DFT results

DFT (PBEsol) predicts that ScGaN2 in Pmc2_1 has a volume per atom of 12.7 Å³ per atom.

PET-OMAD-S (machine-learned potential) predicts that Ba2RhPd in R3m (under uniaxial strain of +0.75% in the [1-100] direction) has a volume per atom of 37.1 Å³ per atom.

PET-OMat-S (machine-learned potential) gives K2GaO2F in P-3m1 a volume per atom of 14.2 Å³ per atom.

MS0 predicts that YSc2InN4 in P4mm (+0.75% biaxial strain parallel to (001)) has a volume per atom of 12.8 Å³ per atom.

DFT (PBEsol) gives Sc2CuAg2 in I4/mmm a volume per atom of 17.5 Å³ per atom.

HSE06 hybrid DFT predicts that TiZn2Si in P4/mmm (+2% biaxial strain parallel to (001)) has a volume per atom of 14.6 Å³ per atom.

r²SCAN-L gives W6SiAs in Pm-3 a volume per atom of 15.3 Å³ per atom.

r2SCAN meta-GGA predicts that MgGeZn2O4 in Pmm2 has a volume per atom of 13.3 Å³ per atom.

HSE06 hybrid DFT predicts that InGa5NPSb4 in Pmm2 has a volume per atom of 24.6 Å³ per atom.

Experiment gives unstrained K3VO4 (I-42m) a volume of 17.82 Å³/atom (diffraction). PET-OMat-S (machine-learned potential) gives tripotassium orthovanadate in I-42m (+2% biaxial strain parallel to (001)) a volume per atom of 21.1 Å³ per atom.

vdW-DF-cx predicts that Cu2Te2S in C2/m (-3% biaxial strain parallel to (001)) has a volume per atom of 22.1 Å³ per atom.

DFT (PBEsol) predicts that Au3Ga2 in P-3m1 (remark: doubtful) has a volume per atom of 18.4 Å³ per atom.

r2SCAN meta-GGA predicts that CsK2BiF6 in R3 (at a pressure of 3 GPa) has a volume per atom of 19.2 Å³ per atom.

In the lab, TiC (Fm-3m) shows a volume of 10.13 Å³/atom (diffraction). DFT-LDA predicts that titanium(IV) carbide in P-6m2 has a volume per atom of 10.3 Å³ per atom.

SOGGA predicts that Ta2Zr2CN in P3m1 has a volume per atom of 14.6 Å³ per atom.

r2SCAN meta-GGA predicts that HfPdCuGe2 in I-4m2 has a volume per atom of 15.9 Å³ per atom.

HSE06 hybrid DFT gives La3As2Bi in P-3m1 a volume per atom of 31.7 Å³ per atom.

r2SCAN meta-GGA predicts that PbCd2SeTe2 in Cm has a volume per atom of 36.4 Å³ per atom.

DFT-LDA gives Ta3NbW2 in P4/mmm a volume per atom of 16.6 Å³ per atom.

PET-MAD-S 1.6 (machine-learned potential) gives Ti5Mo in Cmmm a volume per atom of 17.0 Å³ per atom.

DFT (PBEsol) predicts that Ta2Au3 in Fmmm has a volume per atom of 17.0 Å³ per atom.

DFT (PBEsol) gives AuCNS in Pnnm a volume per atom of 19.0 Å³ per atom.

MACE-MPA-0 (machine-learned potential) gives SrPtTeO6 in P312 (-3% biaxial strain parallel to (0001)) a volume per atom of 14.3 Å³ per atom.

DFT-LDA predicts that TaFePtPd in I-4m2 (+2% biaxial strain parallel to (001)) has a volume per atom of 14.2 Å³ per atom.